Computed values

Au4Hf2ZrSn4 (Fmm2), Zn substituting for Sn (site 1 of 2), sublattice concentration 1/12 by DFT-r2SCAN → cell parameter a 9.078 Å, b 9.082 Å, c lattice constant 12.81 Å, average distance from the dopant site to its 4 nearest neighbors 2.768 Å, per-atom volume change ΔV/V_0 -0.375 %
Rh2Co3 (P-6m2), Ru substituting for Rh (next to 6 Co and 6 Rh), 8.33% Ru doping by DFT-PBEsol → cell parameter a 2.587 Å, c lattice constant 20.38 Å, average distance from the dopant site to its 12 nearest neighbors 2.564 Å, per-atom volume change ΔV/V_0 -0.397 %
corundum-type vanadium(III) oxide, Cl substituting for O, sublattice concentration 1/24 by DFT-r2SCAN (remark: doubtful) → cell parameter a 5.012 Å, c lattice constant 14.16 Å, average distance from the dopant site to its 4 nearest neighbors 2.296 Å, per-atom volume change ΔV/V_0 2.391 %
Mg2PdO4 (Cmmm), Pt substituting for Pd, sublattice concentration 1/4 by DFT-HSE06 → cell parameter a 5.963 Å, b 8.487 Å, c lattice constant 3.002 Å, average distance from the dopant site to its 6 nearest neighbors 2.004 Å, per-atom volume change ΔV/V_0 0.553 %
Mg2Pd8Zn (Cmmm) by DFT-r2SCAN → cell parameter a 5.614 Å, b 5.619 Å, c lattice constant 10.82 Å
γ'-MoC (P63/mmc), In substituting for Mo (site 1 of 2), 1 in 16 by DFT-r2SCAN → cell parameter a 2.938 Å, c lattice constant 11.38 Å, average distance from the dopant site to its 6 nearest neighbors 2.361 Å, per-atom volume change ΔV/V_0 1.734 %
indium(III) sulfide (R-3c) by DFT-r2SCAN → cell parameter a 6.602 Å, c lattice constant 17.74 Å; vs lab value: a = 6.561, c = 17.57 Å (diffraction)
Sr2PAt (R-3m), Si substituting for P, 1 in 7 by DFT-r2SCAN → cell parameter a 4.602 Å, c lattice constant 23.93 Å, average distance from the dopant site to its 6 nearest neighbors 3.142 Å, per-atom volume change ΔV/V_0 1.329 %
1T-titanium ditelluride (P-3m1), Bi substituting for Te, sublattice concentration 1/18 by r2SCAN+D3(BJ) → cell parameter a 3.776 Å, c lattice constant 6.536 Å, average distance from the dopant site to its 3 nearest neighbors 2.885 Å, per-atom volume change ΔV/V_0 -0.314 %
Cd3HgSeTe3 (P3m1), As substituting for Te (next to 4 Cd), sublattice concentration 1/12 by DFT-r2SCAN → cell parameter a 4.526 Å, c lattice constant 14.94 Å, average distance from the dopant site to its 4 nearest neighbors 2.591 Å, per-atom volume change ΔV/V_0 -1.738 %
monoclinic barium orthotitanate, Sb substituting for Ti, sublattice concentration 1/4 by DFT-r2SCAN → cell parameter a 6.247 Å, b 7.732 Å, c lattice constant 11.82 Å, average distance from the dopant site to its 4 nearest neighbors 1.962 Å, per-atom volume change ΔV/V_0 2.044 %
Pt2BiTe3 (P-3m1) by DFT-r2SCAN → cell parameter a 8.173 Å, c lattice constant 5.402 Å